MgAu4Zn3 [R-3m]
functional: r²SCAN
spin polarization of the current (negative for minority spin): 0.00 %
ω<sub>p</sub>,min over all directions: 8.04 eV
maximum plasma frequency over all directions: 8.67 eV
ρλ product: 9.7 10⁻¹⁶ Ω m²
resistivity–mean free path product along the most favorable axis: 9.3 10⁻¹⁶ Ω m²
ρλ along the worst axis: 10.8 10⁻¹⁶ Ω m²

ZnAlSiN<sub>3</sub> [Cm]
functional: r²SCAN
G-modulus: 126 GPa
Young's modulus of elasticity: 315 GPa

Ag<sub>3</sub>Cd<sub>3</sub>Ga<sub>11</sub>Te<sub>20</sub> [R3], temperature: 300
functional: Boltzmann equation in r²SCAN+rVV10
BTE-calculated mean phonon thermal conductivity κ<sub>ph</sub> at 300 K using the r²SCAN functional: 0.39 W/(m·K)
lowest directional κ<sub>L</sub> at 300 K (r2SCAN, phonon BTE): 0.38 W/(m·K)
ratio of κ<sub>L</sub> in the most conductive direction to that in the least conductive at 300 K (Boltzmann transport, r²SCAN): 1.11
mean relative phonon linewidth at 300 K (dispersion-corrected r2SCAN): 3.6 %
coherence fraction κ<sub>C</sub>/(κ<sub>P</sub> + κ<sub>C</sub>) at 300 K in vdW-corrected r2SCAN: 33 %

BaZn<sub>2</sub>N<sub>2</sub> [I4<sub>1</sub>/amd], temperature: 300
functional: derived from AMSET without the carriers' screening of phonons (r²SCAN's bands fitted to HSE06's, with spin-orbit coupling), and from the phonons' Boltzmann equation (r²SCAN)
peak p-type ZT at 600 K with the lattice thermal conductivity scaled from 300 K: 0.16

PaRhGe [Pnma]
functional: r²SCAN
calculated density: 11.84 g/cm^3
energy relative to competing phases: -122 meV atom⁻¹
crystal binding energy relative to isolated atoms: 6.11 eV/atom
DOS at the Fermi level: 0.15 per eV per atom

manganese tungstate [P2/c]
functional: Meep, on r²SCAN+U with the gap of HSE06
polarization extinction ratio (PER) of the wire grid at 193 nm: 45.1 dB
wire-grid transmittance T at λ = 193 nm: 27 %

Ag3Cu8AuO6 [C2/m], temperature: 300
functional: Boltzmann equation in PET-MAD, on a structure that the potential relaxed and DFT didn't
relative coherence contribution to the lattice thermal conductivity at 300 K (BTE, machine-learned potential): 19.38 %
proportion of heat-carrying phonon scattering due to 4-phonon interactions at 300 K (Peierls-Boltzmann equation, machine-learning force field): 19.9 %
MFP below which phonons contribute 50% of κ<sub>lat</sub> at 300 K (ML potential, BTE): 4.0 nm
phonon thermal conductivity along a at 300 K from the BTE with MLIP force constants: 1.67 W/(m·K)
lattice thermal conductivity κ<sub>b</sub> at 300 K from BTE calculations with an ML potential: 1.73 W/(m·K)
MLIP-based BTE lattice thermal conductivity along c at 300 K: 1.50 W/(m·K)

Pt7Cu [Fm-3m]
functional: r²SCAN
V/N: 15 Å3/atom
experiment: volume = 14.77 Å³/atom (diffraction)

CrRu5B12 [P-62m]
functional: r²SCAN
V/N: 9 Å3/atom

rhombohedral Au$_3$K$_2$P$_2$Rb [R$\bar{3}$m, no. 166]
functional: r²SCAN+rVV10
formation enthalpy: -0.6 eV/atom

NbCuSi [Pnma], (013)-oriented surface
functional: r²SCAN
γ<sub>surf</sub>: 2.2 J/m^2

CaPdSi3 [I4mm], (100) surface
functional: PBEsol
γ<sub>surf</sub>: 1.0 J/m^2

FeScF<sub>5</sub> [C2/c]
functional: r²SCAN+U
V/N: 13 Å3/atom

CsDySiS<sub>4</sub> [P2<sub>1</sub>2<sub>1</sub>2<sub>1</sub>], (100)-oriented surface
functional: r²SCAN+rVV10
remark: 4f levels left out
ionization potential: 4.0 eV

Sc<sub>2</sub>TiCN<sub>2</sub> [P-3m1]
functional: r²SCAN
V/N: 11 Å3/atom

ZnGaAl [P3m1]
functional: isotropic Eliashberg theory in r²SCAN
T<sub>c</sub> (isotropic Migdal–Eliashberg): 3.9 K